{"formula": "Sc3LaAs4Se4", "sg": "Pm", "case": "biaxial ε∥ = +1.5%, (010) plane", "xc": "DFT-PBEsol", "computed electronic band gap [eV]": 0.00}
{"formula": "PtCoIrTi", "sg": "F-43m", "xc": "WC", "computed electronic band gap [eV]": 0.00}
{"formula": "GaZn2Rh", "sg": "P2_1/m", "xc": "DFT-PBEsol", "computed electronic band gap [eV]": 0.00}
{"formula": "α-cristobalite SiO2", "sg": "P41212", "case": "+1.5% shear strain between [001] and [110]", "xc": "DD-RSH-CAM", "computed electronic band gap [eV]": 10.83, "experimental value": "unstrained SiO2 (amorphous): band gap 8.8 eV (photoconductivity threshold taken as the gap)"}
{"formula": "Ga3NSb2", "sg": "P3m1", "xc": "DFT-HSE06", "computed electronic band gap [eV]": 0.00}
{"formula": "ordered MnSn0.5Ge0.5", "sg": "I4mm", "xc": "rev-vdW-DF2", "computed electronic band gap [eV]": 0.00}
{"formula": "PtPd2Zn6", "sg": "C2/m", "case": "-0.75% biaxial strain in the (001) plane", "xc": "DFT-HSE06", "computed electronic band gap [eV]": 0.00}
{"formula": "In4AlN4Sb", "sg": "R3m", "case": "+2% biaxial strain in the (0001) plane, other dimensions held", "xc": "SOGGA", "computed electronic band gap [eV]": 0.00}
{"formula": "Sr2CrNbO6", "sg": "Fm-3m", "case": "spins alternating (111) planes", "xc": "DFT-PBEsol", "computed electronic band gap [eV]": 1.00, "experimental value": "Sr2CrNbO6 (Fm-3m): band gap 2.36 eV (diffuse reflectance)"}
{"formula": "Sr6AsP2At3", "sg": "C2/m", "case": "-1% uniaxial strain along [100]", "xc": "vdW-DF2", "computed electronic band gap [eV]": 1.55}
{"formula": "Au12In3Sn", "sg": "P4/mmm", "xc": "HSEsol", "computed electronic band gap [eV]": 0.00}
{"formula": "Pt6Co5", "sg": "Immm", "xc": "LDA (VWN)", "computed electronic band gap [eV]": 0.00}